Calculated properties

CsH6KMn in F-43m, (1 1 0) face, 6.0-Å-thick slab by GGA-PBE → conduction band minimum below the vacuum level 2.4 eV
2H-SiC in P63mc, (11-20) surface, 9.2 Å film, hydrogen-capped by GGA-PBEsol → conduction band minimum below the vacuum level 2.4 eV
ordered In0.75Ga0.25As0.5Sb0.5 in Cm, (0 1 0) face, 6.6-Å-thick slab by HSE → conduction band minimum below the vacuum level 4.3 eV
BeSTeZn in Cm, (0 1 0) face, 9.7-Å-thick slab by DFT-LDA → conduction band minimum below the vacuum level 3.7 eV
AsIn3NP in P3m1, (11-20) face, 6.0-Å-thick slab by GGA-PBEsol → conduction band minimum below the vacuum level 4.5 eV
ordered Sn0.25Si0.75SSe, 2D sheet by DFT-LDA (remark: doubtful) → conduction band minimum below the vacuum level 5.9 eV
ordered Sc0.25In0.25Al0.5N in P3m1, (11-20) face, 5.0-Å-thick slab by GGA-PBE → conduction band minimum below the vacuum level 3.5 eV
rutile hafnium oxide, (0 0 1) face, 6.4-Å-thick slab by HSE → conduction band minimum below the vacuum level 1.9 eV [experiment: HfO2 (phase not stated): electron affinity = 2.7 eV]
ordered Mg0.5Zn0.5O in R3m, (11-20) face, 6.4-Å-thick slab by DFT-LDA → conduction band minimum below the vacuum level 3.8 eV
Bi6S2SeTe6, 2D sheet by GGA-PBEsol → conduction band minimum below the vacuum level 4.6 eV
rock-salt calcium telluride in Fm-3m, (1 1 0) face, 4.5-Å-thick slab by GGA-PBEsol → conduction band minimum below the vacuum level 2.6 eV [experiment: CaTe (Fm-3m): electron affinity = 3.53 eV (temperature dependence of conductivity and thermionic emission)]
CGeSi2 in Pmn21, (1 0 0) face, 8.4-Å-thick slab by GGA-PBE → conduction band minimum below the vacuum level 4.5 eV
KI, (001) film, about 10 Å thick, with Rb for the outermost K by PBE+D3 → conduction band minimum below the vacuum level 1.4 eV
CdZn4Se5 in R3m, (11-20) surface, 8.2 Å film by rev-vdW-DF2 → conduction band minimum below the vacuum level 4.3 eV
corundum-type In2O3 in R-3c, (0001) surface, 12.1 Å film by GGA-PBEsol → conduction band minimum below the vacuum level 5.1 eV [experiment: In2O3 (Ia-3): electron affinity = 4.45 eV]
S4SnZr in P2/m, 2D sheet, 1L nanosheet by PBE+D3(BJ) → conduction band minimum below the vacuum level 6.3 eV